{"compound": "BaSrI4", "space_group": "P21/m", "method": "HSEsol", "calculated Eg [eV]": 4.56}
{"compound": "Sr2Si(CN2)4", "space_group": "I-4", "method": "DD-r2SCANH with spin-orbit coupling", "calculated Eg [eV]": 7.60}
{"compound": "half-Heusler LiCdAs", "space_group": "F-43m", "method": "DFT-HSE06", "calculated Eg [eV]": 0.69}
{"compound": "CsCoO2", "space_group": "P212121", "method": "r2SCAN+rVV10", "calculated Eg [eV]": 0.87}
{"compound": "F6 Mg1 Pb2", "space_group": "C2/c, #15", "method": "DFT-HSE06", "calculated Eg [eV]": 6.02}
{"compound": "B2 Be2 Cu3 S7", "space_group": "C2, #5", "system": "ISPIN = 1", "method": "DFT-PBE", "calculated Eg [eV]": 0.00}
{"compound": "Fe2 Li1 Na1 O4", "space_group": "Imma, #74", "method": "r2SCAN+U", "calculated Eg [eV]": 1.45}
{"compound": "hexagonal gadolinium sesquioxide", "space_group": "P3̄m1, #164", "method": "DFT-r2SCAN", "calculated Eg [eV]": 4.34, "experiment": "Gd2O3 (bixbyite, Ia-3): band gap = 5.3 eV"}
{"compound": "Bi2 S4 Sr1", "space_group": "Pnma, #62", "method": "DD-r2SCANH with spin-orbit coupling", "calculated Eg [eV]": 1.52}
{"compound": "ordered ZrI₁.₅Cl₀.₅", "space_group": "P2₁/m, #11", "method": "DFT-HSE06", "calculated Eg [eV]": 0.44}
{"compound": "As1 Cs1 Sn1", "space_group": "P6₃mc, #186", "system": "start: r²SCAN", "method": "GW (G₀W₀@r2SCAN)", "calculated Eg [eV]": 0.71}
{"compound": "Ba1 Ca1 O4 Th1", "space_group": "Cmc2₁, #36", "method": "DFT-HSE06", "calculated Eg [eV]": 4.58}
{"compound": "Rb2K2O(O2)", "space_group": "Pmmm", "method": "DFT-HSE06", "calculated Eg [eV]": 2.92}
{"compound": "zinc hexathiohypodiphosphate", "space_group": "R3̄, #148", "method": "r2SCANh", "calculated Eg [eV]": 3.20, "experiment": "Zn2P2S6 (C2/m): band gap = 3.4 eV"}
{"compound": "spinel magnesium thioindate", "method": "DFT-HSE06", "calculated Eg [eV]": 2.75}
{"compound": "CrMoCCl2", "space_group": "P2/m", "method": "r2SCAN+rVV10", "calculated Eg [eV]": 0.43}
{"compound": "Pt1 Si3 Sr1", "space_group": "I4mm, #107", "method": "DFT-r2SCAN", "calculated Eg [eV]": 0.00}
{"compound": "Cs2InSbBr6", "space_group": "Fm-3m", "method": "DFT-HSE06", "calculated Eg [eV]": 0.45}
{"compound": "Ag3BaTa3O10", "space_group": "Fmm2", "method": "DFT-PBE", "calculated Eg [eV]": 1.48}
{"compound": "As1 Bi1 Ca2 O6", "space_group": "Cmc2₁, #36", "method": "DFT-HSE06", "calculated Eg [eV]": 4.53}
{"compound": "CsReO4", "space_group": "I41/a", "method": "DFT-HSE06", "calculated Eg [eV]": 5.96}
{"compound": "I7 Tl1", "space_group": "P2/m, #10", "system": "start: r²SCAN", "method": "GW (G₀W₀@r2SCAN)", "calculated Eg [eV]": 1.67}
{"compound": "O6 Pb1 Si2", "space_group": "P3̄1m, #162", "method": "HSEsol", "calculated Eg [eV]": 3.08}
{"compound": "Co1 Cs1 Mn1 S3", "space_group": "C222₁, #20", "method": "r2SCAN+rVV10", "calculated Eg [eV]": 0.44}